DFT results

SevenNet-l3i5 (machine-learned potential) gives a (112̄0)-oriented surface of MoN in P6₃/mmc (thickness t = 5.7 Å) a surface energy per unit area of 2.02 J/m2. PBEsol gives GaAlNAs in P3m1 an a-axis lattice constant of 3.561 angstrom and a c of 11.81 angstrom. MACE-MPA-0 (machine-learned potential) gives LiCuAg₆O₄ in I222 a Hill-averaged shear modulus G_H of 19.33 GPa, a modulus of elasticity (Hill average) of 53.48 GPa, a maximum phonon frequency at Γ (simulation cell) of 460.6 cm-1, a Poisson's ratio from the Hill-averaged bulk and shear moduli of 0.384, a polycrystalline longitudinal elastic wave velocity v_l of 3.734 km s⁻¹ and a v_t (polycrystal) of 1.623 km s⁻¹. PBEsol predicts that a (100)-oriented film of FeCo₂Ni₂ (film thickness ~11 Å, plane indexed on the ordered lattice, Cu replacing the outermost Co atoms) has a DOS within ~0.2 eV of E_F of 0.991 states/eV per atom, a spin polarization near the Fermi level of -65.93 % and a largest local magnetic moment (spin contribution) of 2.654 μB. r2SCAN+rVV10 gives a (110)-oriented surface of ordered CdS₀.₅Se₀.₅ in P4/mmm (thickness t = 8.3 Å) an E_vac − E_CBM of 5.17 eV. rVV10 gives the (11-20) surface of AlInN2 in R-3m (6.1 Å film) (remark: doubtful: it includes the strain energy of another functional's geometry) a surface energy per unit area of 1.66 J/m2. AM05 predicts that a (101̄0)-oriented surface of Laves phase Mg₂Cu₃Si (thickness t = 8.6 Å) (remark: doubtful: it includes the strain energy of another functional's geometry) has a surface energy per unit area of 1.61 J/m2. r2SCAN gives a neutral vacancy on the cesium sublattice in Cs₂O in R3̄m (36-atom simulation cell) a total spin magnetic moment of the cell of 1 μB and a largest local magnetic moment (spin contribution) of 0.199 μB. rev-vdW-DF2 predicts that a sheet of MgSn3O4 in Pmm2 (2 layers) (remark: doubtful) has an E_vac − E_CBM of 3.69 eV. LDA gives an isolated sheet of BiTeCl in P6₃mc (1L nanosheet) (remark: doubtful) an E_vac − E_CBM of 5.28 eV. BLYP gives a neutral vacancy on the tellurium sublattice in a sheet of GeTe (36-atom simulation cell) a calculated largest E_g near the Fermi energy of 0.254 eV and a calculated gap between the highest occupied and lowest unoccupied levels of 0.254 eV. MACE-MPA-0+D3(BJ) (machine-learned potential) gives ordered Zr₀.₅Ti₀.₅SiN₂O in P1 a volume per atom of 14.3 A^3/atom. PBEsol predicts that HfZrO4 in Pc (remark: doubtful: it includes the strain energy of another functional's geometry) has a heat of formation of -3.66 eV atom⁻¹. PBEsol gives As substituting for Te in PtTe2 in P-3m1 (1 in 18) a DOS within ~0.4 eV of E_F of 0.345 states/eV per atom. LDA gives an isolated sheet of black As (N = 5 layers) a DOS within ~0.2 eV of E_F of 0.078 states/eV per atom. PBE predicts that a neutral vacancy on the titanium sublattice in TiS₂ in P3̄m1 (titanium-rich, 27 atoms/cell) (remark: doubtful: it includes the strain energy of another functional's geometry) has an energy of formation of 6.91 eV. PBE predicts that a (110) film of RuFe (about 8 Å thick, with Rh for the outermost Ru) has an E_vac − E_F of 4.81 eV. PBE gives a neutral vacancy on the nickel sublattice (site 2 of 2) in Ni₆MnO₈ in R3̄m (30-atom simulation cell) an avg. 1NN radial relaxation around the defect (+ outward, − inward) of 0.139 angstrom and a maximum host-atom displacement of 0.158 angstrom. PBE+D3(BJ) gives an isolated sheet of Bi₂Sb₄Se₆Te₃ an E_vac − E_CBM of 4.76 eV. HSE06 gives a (110)-oriented surface of Pb₂OFCl in Cmme (thickness t = 5.3 Å) an E_vac − E_CBM of 2.12 eV. HSE06@PBE gives a (111)-oriented surface of cubic SrF₂ in Fm3̄m (thickness t = 16.6 Å) a calculated E_g (direct) of 8.549 eV. LDA predicts that gamma-GaSe in R3m has an electron effective mass of 0.10 m_0. As measured, GaSe (phase not stated) has an electron mass of 0.5 m_e (in the basal plane). r2SCAN predicts that a (101̄0)-oriented surface of V₂WC₃ in P6̄2c (thickness t = 12.8 Å) has an E_vac − E_F of 4.18 eV. LDA gives a sheet of 1T-SnSe2 in P-3m1 (2 layers) an E_vac − E_CBM of 5.52 eV. In experiments on SnSe2 (P-3m1), the electron affinity is 5.18 eV (n-type). HSE06@PBE gives an isolated sheet of ZrS₂ in P3̄m1 (N = 2 layers) an ionization potential of 6.92 eV. Experimentally, ZrS2 (P-3m1) has an ionisation energy of 6.9 eV (single crystal, (001) face, photoemission threshold). PBE predicts that a (110)-oriented surface of zincblende HgSe (thickness t = 11.1 Å) has an ionization potential of 5.30 eV. Experiment gives HgSe (F-43m) an ionisation energy of 5.8 eV (photoelectric threshold). r2SCAN gives CdInAlO₄ in Imma an a-axis lattice constant of 6.009 angstrom, a cell parameter along the b axis of 6.369 angstrom, a c of 8.889 angstrom, a density ρ of 6.213 g/cm^3, a mean NN distance of 2.004 angstrom and an average distance from Cd to its 4 nearest neighbors of 2.183 angstrom. PBEsol gives a (110)-oriented surface of CsCl-type MgSc (thickness t = 7.6 Å) an E_vac − E_F of 3.88 eV. SevenNet-0 (machine-learned potential) gives yttrium-site lead in YGaN₂ in P4̄m2 (1 in every 8 substituted) a substitution energy E_sub of 4.11 eV. r2SCAN gives a neutral F vacancy in perovskite KMgF3 in Pm-3m (40-atom cell) a total spin magnetic moment of the cell of 1 μB and a largest local magnetic moment (spin contribution) of 0.020 μB. LDA predicts that a (010)-oriented surface of TiSi in Cmmm (thickness t = 10.2 Å) has a mean NN distance of 2.601 angstrom, a slab thickness between the outermost nuclei of 8.222 angstrom and a shortest interatomic distance of 2.600 angstrom. PBE predicts that a neutral aluminum-on-yttrium antisite defect (site 1 of 2) in YAlO₃ in R3 (40-atom supercell, referenced to the pure elements) has an energy of formation of 3.15 eV.